Simulation summary

[hybrid DFT (HSE06)] Cu2IrGa (space group P4/mmm): wavenumber of the lowest-lying optical phonon at the Brillouin zone centre (negative if imaginary) = 139.9 cm-1
[DFT (PBEsol)] BaNi2Ga2 (space group C2/m): N(E) within ~0.2 eV of E_F = 0.707 states/eV per atom, polarization-averaged intraband plasma energy = 3.916 eV, bulk resistivity × MFP, directional mean = 13.88 10⁻¹⁶ Ω m²
[MACE-MPA-0+D3(BJ) (machine-learned potential)] Ba3HfSnPbO9 (space group P3m1): G_Hill = 80.38 GPa, E_Hill = 202.0 GPa, second-order elastic constant C11 = 243.0 GPa, second-order elastic constant C12 = 83.47 GPa, second-order elastic constant C13 = 88.26 GPa, second-order elastic constant C33 = 238.3 GPa
[BLYP] Sr3In2SnGe (space group Imm2), cell parameters taken from Sr3Al2SnGe: calculated energy band gap = 0.00 eV
[rVV10] HfZr3Br8 (space group R3m), cell parameters taken from HfZr3Cl8: wavenumber of the lowest-lying optical phonon at the Brillouin zone centre (negative if imaginary) = 105.8 cm-1
[r2SCAN+D3(BJ)-ATM] Ti3Zn6Si2Ge (space group C2/m): E_f = -0.34 eV/atom
[DFT (LDA)] MnPtO4 (space group I4_1md) (remark: not the ground state; doubtful: it includes the strain energy of another functional's geometry): E_f = -1.41 eV/atom
[vdW-DF2] ZnSc3Ru2 (space group P4/mmm): wavenumber of the lowest-lying optical phonon at the Brillouin zone centre (negative if imaginary) = 84.75 cm-1
[PET-MAD-S 1.6 (machine-learned potential)] Zn4SnGe3N8 (space group P1): G_Hill = 92.60 GPa, E_Hill = 235.0 GPa, maximum zone-centre vibrational frequency of the computational cell = 754.7 cm-1, energy of mixing ΔE_mix (reference states: ZnGeN2 and ZnSnN2, both in space group Pna21) = 11.78 meV atom⁻¹, VRH Poisson's ratio = 0.269, polycrystalline longitudinal sound velocity = 6.867 km s⁻¹
[DFT (PBEsol)] Tl3NbO4 (space group Imm2), pressure: 2 GPa: V/N = 19.4 Å^3/atom
[HISS] HfZn (space group P4/nmm) (remark: without LO-TO splitting): highest optical phonon frequency at Γ = 180 cm-1
[DFT (PBEsol)] NbCoSn (space group F-43m) (remark: without LO-TO splitting): highest optical phonon frequency at Γ = 259 cm-1
[HSEsol] Al4S4TeSe (space group Cm): calculated smallest valence-to-conduction band gap at the same k-point = 1.900 eV
[hybrid DFT (HSE06)] LiAgPb2I6 (space group R3), pressure: 2 GPa: V/N = 35.2 Å^3/atom
[DFT (r2SCAN)] Y6InSnC2 (space group Fm-3m): E_f = -0.80 eV/atom
[RPA@r2SCAN] tetragonal SiS2 (space group I-42d): E_f = -0.86 eV/atom; vs measured: SiS2 (Ibam): formation enthalpy = -250.6 kJ/mol (298 K)
[DFT (PBEsol)] RbK2ReO4 (space group I-4), pressure: 5 GPa: static dielectric constant = 6.8
[SCAN] Si2C3 (space group I-4m2): calculated energy band gap = 1.53 eV
[DFT (r2SCAN)] KAgPo (space group P4/nmm): wavenumber of the lowest-lying optical phonon at the Brillouin zone centre (negative if imaginary) = 10.68 cm-1
[hybrid DFT (HSE06)] CuNiSn4 (space group P4/mmm): wavenumber of the lowest-lying optical phonon at the Brillouin zone centre (negative if imaginary) = 64.64 cm-1
[hybrid DFT (HSE06)] CaRuZn (space group Imma): N(E) within ~0.2 eV of E_F = 0.412 states/eV per atom
[DFT (r2SCAN)] YScAlN3 (space group P3m1): unit-cell edge length a = 3.194 angstrom, lattice parameter c = 7.759 angstrom, density ρ = 4.915 g/cm3, nearest-neighbor distance averaged over all atoms = 2.221 angstrom, minimum distance from N to its nearest neighbors = 2.150 angstrom, distance from nitrogen to the furthest atom in its first coordination sphere = 2.355 angstrom
[DFT (PBEsol)] ScVO4 (space group P2/c) (remark: without LO-TO splitting): highest optical phonon frequency at Γ = 847 cm-1; vs measured: ScVO4 (I41/a): highest zone-centre phonon = 826.1 cm⁻¹ (powder, Raman)
[mBEEF] Rb2ZrClBr5 (space group I4mm): E_f = -1.99 eV/atom
[DFT (PBEsol)] Rb2TiBrCl5 (space group I4mm): V/N = 27.8 Å^3/atom
[PET-OMAD-S (machine-learned potential)] TaNb2W2Mo (space group Cmmm): bulk modulus B_0 = 217 GPa
[RPA@r2SCAN] Rh2As (space group Fm-3m): E_f = -0.45 eV/atom
[DFT (LDA)] SrCu2O3 (space group Cmmm): V/N = 12.7 Å^3/atom
[HSE06+D3(BJ)] TaNb3Se2 (space group P4mm), +3% (001) biaxial strain (remark: without LO-TO splitting): highest optical phonon frequency at Γ = 277 cm-1
[HSE06+D3(BJ)] Hf3ZrS5Te3 (space group P3m1): N(E) within ~0.4 eV of E_F = 0.141 states/eV per atom
[DFT (r2SCAN)] V3Al (space group Cmmm): N(E) within ~0.2 eV of E_F = 1.154 states/eV per atom, average band velocity magnitude at E_F = 2.780 10⁵ m/s, polarization-averaged intraband plasma energy = 4.910 eV, bulk resistivity × MFP, directional mean = 7.300 10⁻¹⁶ Ω m²
[hybrid DFT (HSE06)] In2Al3As2Sb3 (space group R3m), -3% (0001) biaxial strain: calculated smallest valence-to-conduction band gap at the same k-point = 1.028 eV, strain energy E_s = 21.44 meV atom⁻¹, mean in-plane normal stress in the tension-positive convention = -4.106 GPa